PtTa2S4Se2 (C2/m)
functional: r2SCAN+D3(BJ)
remark: without LO-TO splitting
top zone-centre optical mode: 377 cm-1

MgO (P6_3/m)
functional: r2SCAN
density ρ: 2.363 g/cm³
mean nearest-neighbour (NN) spacing: 1.921 Å
a-axis length: 7.634 Å
c: 3.367 Å
average of the 4 shortest interatomic distances from the Mg site: 1.972 Å
measured: MgO (Fm-3m): density = 3.58 g/cm³ (Irtran 5)

Zn2Cd3SSe4 (Imm2)
functional: HSE06
calculated VBM–CBM gap: 1.9 eV

CN6O (Pnma), 2 GPa
functional: HSE06+D3(BJ)
lowest optical phonon frequency at Γ (imaginary shown as negative): 30.94 cm-1

Sc3NiCu2 (Cmmm), (001) biaxial strain, ε = +1.5%
functional: PET-OMat-S (machine-learned potential)
lowest optical phonon frequency at Γ (imaginary shown as negative): 37.59 cm-1

A15 Fe
functional: LAK
calculated VBM–CBM gap: 0.0 eV
measured: Fe (Im-3m): band gap = 0 eV (a metal, no gap)

FeNi5Te6 (R-3)
functional: r2SCAN
remark: doubtful
magnetic moment per atom: 0.2 μ_B/atom

Cd5S3Se2 (R-3m)
functional: HSE06
ΔEf: -0.6 eV atom⁻¹

SrCa2Te3 (P-3m1)
functional: OFR2
cell volume per atom: 33 Å^3/atom

LiCuInAlTe4 (I-4), +1% axial strain in the [110] direction
functional: r2SCAN
calculated lowest direct band-gap energy E_dir: 1.550 eV

SrRuFeB2 (I-4m2)
functional: HSE06
cell volume per atom: 16 Å^3/atom

NaAlAsH (P6_3mc), 3 GPa
functional: PBE0
cell volume per atom: 17 Å^3/atom

In2Al2N3As (Pmm2)
functional: PBEsol
remark: without LO-TO splitting
top zone-centre optical mode: 617 cm-1

ZrTeS4 (P2/m)
functional: optB88-vdW
cell volume per atom: 24 Å^3/atom

ZnNiSb (F-43m)
functional: r2SCAN
ΔEf: -0.2 eV atom⁻¹

K3LaTb2S6 (C2/m)
functional: PBEsol
bulk modulus: 43 GPa

BiNbO4 (C2)
functional: HSE06+BSE
lowest direct exciton binding energy: 0.495 eV
first bright exciton energy EX: 4.046 eV
E_onset (α = 10 μm⁻¹): 3.869 eV
R at 589 nm: 17.25 %
589 nm refractive index: 2.421

Ti2Ag (I4/mmm), under uniaxial strain of -1.5% in the [001] direction, other dimensions fixed
functional: LDA
density of states within about 0.2 eV of the Fermi energy: 0.683 states/eV per atom
average vF: 3.302 10⁵ m/s

Nb2CoIr3 (R-3m)
functional: MS-PBEl
remark: doubtful
ΔEf: -0.3 eV atom⁻¹

TiSi3C4 (Pmm2), (001) biaxial strain, ε = -0.5%
functional: PBEsol
ΔE vs. the undeformed cell: 0.567 meV per atom
⟨σ∥⟩ (tension positive): -1.668 GPa

Ga2SiO5 (Pnnm)
functional: PBEsol
electron effective mass m*: 0.36 m0

B2 CoGa, +1% axial strain in the [001] direction
functional: SG4
cell volume per atom: 11 Å^3/atom
measured: unstrained CoGa (Pm-3m): volume = 11.98 Å³/atom (diffraction)

Ba3CdO4 (Cmmm)
functional: MACE-MPA-0 (machine-learned potential)
Hill-averaged shear modulus GH: 25.89 GPa
Hill-averaged Young's modulus: 65.83 GPa
Poisson's ratio (Voigt–Reuss–Hill average): 0.271
longitudinal wave velocity of the polycrystalline aggregate: 3.695 km/s
transverse acoustic velocity vT in polycrystalline form: 2.070 km/s
ΘD (elastic): 251.8 K

InGe (P4/mmm)
functional: HSE06
remark: without LO-TO splitting
top zone-centre optical mode: 127 cm-1

TiIrGe (P-6m2), +1.5% uniaxial strain along [0001]
functional: HSE06
lowest optical phonon frequency at Γ (imaginary shown as negative): 110.4 cm-1

Al3PAs2 (Pmm2)
functional: PET-OMat-S+D3(BJ) (machine-learned potential)
bulk modulus: 78 GPa

TaWMoP3 (Cm)
functional: PET-MAD-S 1.6 (machine-learned potential)
lowest optical phonon frequency at Γ (imaginary shown as negative): 121.7 cm-1

CsKBrI (R3m), +2% axial strain in the [0001] direction
functional: PBEsol+D3
ΔE vs. the undeformed cell: 0.630 meV per atom
applied uniaxial stress (σ > 0 for tension): 0.245 GPa

dhcp Pd (P6_3/mmc), -0.8% axial strain in the [11-20] direction
functional: HSE06
lowest optical phonon frequency at Γ (imaginary shown as negative): 14.08 cm-1

MgS (P42/mnm), -2% biaxial strain in the (110) plane
functional: HSE06
calculated VBM–CBM gap: 4.5 eV

Cs2Ag2HfSe2S2 (C2)
functional: rev-vdW-DF2
electron effective mass m*: 0.33 m0

YGaH6 (R-3m), +2% equibiaxial strain in (0001), other strain components zero
functional: HSE06
density of states within about 0.2 eV of the Fermi energy: 0.042 states/eV per atom
ΔE vs. the undeformed cell: 3.818 meV per atom
⟨σ∥⟩ (tension positive): 3.463 GPa